Computed values

With DFT (PBEsol), we obtain for the (11-20) surface of ordered Sn0.5Ge0.5Se0.5Te0.5 (space group R3m, No. 160) (6.3 Å film) an E_vac − E_CBM of 4.22 eV.
Calculations on Mg3Al2S6 (space group Pnnm, No. 58) with DFT (PBE) yield a mean atomic volume of 20.8 Å³/atom.
With MACE-MPA-0 (machine-learned potential), we obtain for Sn2PbS2Se (space group Cmcm, No. 63) a formation enthalpy of -0.46 eV per atom.
With r2SCAN+D3(BJ)-ATM, we obtain for SnGe4Si (space group P3m1, No. 156) a formation enthalpy of 0.06 eV per atom.
Calculations on the (101) surface of Bi2O2Te (space group I4/mmm) (7.6 Å film) with MACE-MPA-0 (machine-learned potential) yield a surface energy σ of 0.39 J m⁻².
Calculations on the (001) surface of CrSb2 (space group Pnnm) (6.3 Å film) with DFT (PBE) (remark: not the ground state) yield a density of electronic states g(E) within roughly 0.2 eV on either side of the Fermi level of 0.543 states/eV per atom, a spin polarization around the Fermi energy of 7.32 % and a maximum atom-resolved spin moment of 4.127 μ_B.
Calculations on the (010) surface of ordered NbAs0.5P0.5 (space group Imm2, No. 44) (8.4 Å film) with PET-OMat-S (machine-learned potential) yield a surface energy σ of 2.37 J m⁻².
With DFT (PBEsol), we obtain for the (110) surface of ordered Mg0.8Zn0.2O (space group I4/mmm, No. 139) (8.5 Å film) an E_vac − E_CBM of 2.29 eV.
With DFT (PBE), we obtain for the (001) surface of C49 hafnium disilicide (9.1 Å film) a density of electronic states g(E) within roughly 0.2 eV on either side of the Fermi level of 0.351 states/eV per atom.
Calculations on alpha-germanium selenide with rev-vdW-DF2 yield a lattice constant a of 11.07 Å, a lattice constant b of 3.898 Å, a c of 4.373 Å, a crystallographic density Dx of 5.335 g/cm³, an average distance from each atom to its closest neighbor of 2.585 Å and a mean layer spacing of 5.536 Å. Experiment gives it a = 4.44, b = 3.86, c = 10.81 Å (orthorhombic layered, on the paper's own axes) and a density of 5.6 g/cm³.
Calculations on GaAlNP (space group R3m) with DFT (PBEsol) yield a density of electronic states g(E) within roughly 0.2 eV on either side of the Fermi level of 0.155 states/eV per atom and a ⟨vF⟩ of 5.417 10⁵ m/s.
With PBEsol0, we obtain for a neutral La-on-Mg antisite defect in Mg3La3TlGa2 (space group P3, No. 143) (27-atom cell) (remark: doubtful) a total magnetic moment per cell of 1 μ_B.
With HSEsol, we obtain for chalcopyrite magnesium silicon arsenide a computed widest band gap in the vicinity of the Fermi level of 1.761 eV and a computed energy gap between occupied and unoccupied states of 1.761 eV. Experiment gives it a band gap of 1.83 eV.
Calculations on a neutral Ce vacancy in ceria (CeO2) (space group Fm-3m, No. 225) (24-atom cell) with DFT (PBE) yield a total magnetic moment per cell of 4 μ_B and a maximum atom-resolved spin moment of 0.357 μ_B.
Calculations on the (11-20) surface of Ge3SSeTe (space group P3m1, No. 156) (9.9 Å film) with DFT-LDA yield an E_vac − E_CBM of 4.31 eV.
With DFT (PBE), we obtain for the (101) surface of Ir2Cu (space group I4/mcm, No. 140) (3.5 Å film) (remark: doubtful: it includes the strain energy of another functional's geometry) a surface energy σ of 1.28 J m⁻².